First-principles data

Calculations on Li2Sc2TeSe3 in R3m with revPBE yield a formation energy per atom of -1.28 eV per atom.

With HSEsol, we obtain for the (11-20) surface of Cd2SSe in P3m1 (8.6 Å film) a calculated bandgap of 2.54 eV.

With PBE, we obtain for the (110) surface of TiSnTe4 in Imma (11.4 Å film) a workfunction of 4.74 eV.

With r2SCAN, we obtain for Vac_C (q = 0) (site 1 of 4) in GeSi4C4Sn in P3m1 (30-atom cell) a density of states within about 0.4 eV of the Fermi energy of 0.140 states/eV per atom.

With r2SCAN, we obtain for AlIn2GaTe3Se in Immm a formation energy per atom of -0.32 eV per atom.

Calculations on the (110) surface of TiCoCuAl in P4mm (6.0 Å film) with PBE yield a workfunction of 4.20 eV.

Calculations on Zr8C3N5 in Cm with PBEsol yield a lattice parameter a of 10.79 Å, a unit cell dimension b of 3.254 Å and a c of 11.25 Å.

With PET-OMat-S (machine-learned potential), we obtain for ScGaAl2N4 in Pmm2 a formation energy per atom of -1.04 eV per atom.

With PET-OMat-S (machine-learned potential), we obtain for galena (lead sulfide) in Fm-3m an average volume per atom of 27.0 Å³ per atom. Measurements on it find a volume of 25.91 Å³/atom (150 K, diffraction).

With MACE-MPA-0 (machine-learned potential), we obtain for the (100) surface of Sr2InSbN4 in C2/m (11.6 Å film) a surface energy γ of 1.23 J/m2.

With PBE, we obtain for an ultrathin sheet of BC15 (far pair) a workfunction of 5.10 eV.

With HSEsol, we obtain for a (101) film of RbInTe2 (about 8 Å thick, with K for the outermost Rb) a CBM depth below vacuum of 3.22 eV.